Calculated properties

Crystal, Space group, Case, Method, Remark, Result, measured
tetragonal TaNbS8, P422, -, PBEsol, -, compression modulus 74 GPa, -
rhombohedral KRbCd2O3, R-3m, -, r²SCAN, -, volume 28 A^3/atom, -
MnFe3, P2/m, -, MEAM (force field), -, "shear modulus (VRH average) 80.10 GPa; isotropic Young's modulus in the Voigt–Reuss–Hill (VRH) scheme 205.9 GPa; VRH Poisson's ratio 0.285; polycrystalline longitudinal sound velocity 5.853 km/s; speed of sound (shear waves, polycrystal) 3.207 km/s; θD^el 466.8 K", -
CuAu-type GaInAs2, -, -0.5% isotropic strain within the (001) plane, LDA, -, strain energy 0.399 meV/atom; average of the two in-plane principal stresses (tension taken as positive) -0.485 GPa, -
Hf4CN2, I-4m2, -0.8% biaxial strain in the (100) plane, PBEsol, -, cell length c 9.032 angstrom; ρ_calc 13.62 g/cm³; nearest-neighbor distance averaged over all atoms 2.207 angstrom; shortest N–neighbor distance in the first coordination shell 2.159 angstrom; distance from N to its farthest first-shell neighbor 2.275 angstrom; ε⊥ (normal to the (100) plane) 0.728 %, -
tetragonal GeO2, -, initial structure: rutile, r²SCAN, -, calculated minimum direct band gap 1.774 eV, "band gap = 4.68 eV (rutile, 10 K, optical absorption)"
trigonal YLuAl2O6, P-3m1, -, PBE, -, electron band mass 0.38 mₑ, -
hexagonal Y2CrMnO6, P-6m2, "under biaxial strain of +2.4% in the (10-10) plane, other dimensions fixed", MACE-MPA-0 (machine-learned potential), -, strain energy 14.95 meV/atom; average of the two in-plane principal stresses (tension taken as positive) 7.274 GPa, -
monoclinic SiGe, Pm, uniaxial strain ∥ [001]: -3%, PBEsol, -, volume 21 A^3/atom, -
trigonal Al3As2Sb, P3m1, -0.5% isotropic strain within the (0001) plane, SevenNet-0+D3(BJ) (machine-learned potential), -, lowest ω_opt(Γ) (< 0 if imaginary) 26.80 cm⁻¹, -
tetragonal Cr3P, I-4, +0.5% isotropic strain within the (001) plane, PBE, doubtful, volume 12 A^3/atom, -
monoclinic HfTiN2, C2, -, PBEsol, -, heat of formation -1.9 eV per atom, -
orthorhombic NbV2Si6, C222, -, PBEsol, -, N(E) within ~0.2 eV of EF 0.512 states/eV per atom, -
monoclinic Sr4SbNbO8, C2/m, -, SevenNet-l3i5 (machine-learned potential), -, heat of formation -2.5 eV per atom, -
Si-III, -, -, r²SCAN, -, volume 18 A^3/atom, volume = 18.26 Å³/atom (diffraction)
rhombohedral Mn2HfTiO6, R3, -, LDA, doubtful, reciprocal of the direction-averaged inverse hole effective mass 3.784 mₑ, -
InAuP2O6, C2, -, PBE+D3(BJ), -, heat of formation -1.4 eV per atom, -
trigonal Sn3Ta3C4Ge2, P3m1, -, rev-vdW-DF2, -, heat of formation 0.5 eV per atom, -
trigonal Ga2AlAs2Sb, P3m1, -, r²SCAN, -, lowest ω_opt(Γ) (< 0 if imaginary) 50.60 cm⁻¹, -
trigonal Si3Ge5, P3m1, -, PBEsol, -, ρ_calc 4.301 g/cm³; nearest-neighbor distance averaged over all atoms 2.397 angstrom; cell length a 3.931 angstrom; cell length c 12.91 angstrom; mean Si-site bond distance (CN = 4) 2.398 angstrom, -
B20 NiSi, -, uniaxial strain ∥ [111]: +1.2%, MACE-MPA-0 (machine-learned potential), -, volume 11 A^3/atom, unstrained NiSi (Pnma): volume = 12.09 Å³/atom (diffraction)
orthorhombic YScInN3, Imm2, -, PBEsol, -, heat of formation -1.2 eV per atom, -
paraelectric LiNbO3, R-3c, -1.5% biaxial strain in the (0001) plane, rev-vdW-DF2, -, strain energy 4.284 meV/atom; average of the two in-plane principal stresses (tension taken as positive) -4.236 GPa, -
3R-WS2, -, applied [1-100]–[0001] shear of +3.6%, PBE+D3(BJ), -, nearest-neighbor distance averaged over all atoms 2.404 angstrom; shortest S–neighbor distance in the first coordination shell 2.404 angstrom; distance from S to its farthest first-shell neighbor 2.411 angstrom, -
hexagonal YSc, P-6m2, +2.4% isotropic strain within the (0001) plane, PET-MAD-S 1.6 (machine-learned potential), -, volume 30 A^3/atom, -
monoclinic In8P3As5, Pm, "ordering with Pm symmetry, 50% of pairs unlike", r²SCAN, -, energy relative to the Pm ordering with 46% unlike pairs -1.568 meV/atom, -
Ni3Sn2, Pnma, -2% biaxial strain in the (001) plane, PBEsol, -, N(E) within ~0.4 eV of EF 0.546 states/eV per atom; strain energy 10.80 meV/atom; average of the two in-plane principal stresses (tension taken as positive) -6.114 GPa, -
orthorhombic NbMo3S8, Imm2, +0.5% isotropic strain within the (001) plane, PBE+D3(BJ), -, volume 18 A^3/atom, -
B1 AlN, -, -2% isotropic strain within the (001) plane, PBE, -, volume 8 A^3/atom, unstrained AlN (P63mc): volume = 10.43 Å³/atom (diffraction)
ScNb, R-3m, -, PET-OMAD-S (machine-learned potential), -, heat of formation 0.2 eV per atom, -
cubic K2TeI6, Fm-3m, -, r²SCAN, -, calculated minimum direct band gap 1.832 eV, -
MgZnO2, P3m1, -1.5% biaxial strain in the (0001) plane, PBE, -, electron band mass 0.27 mₑ, -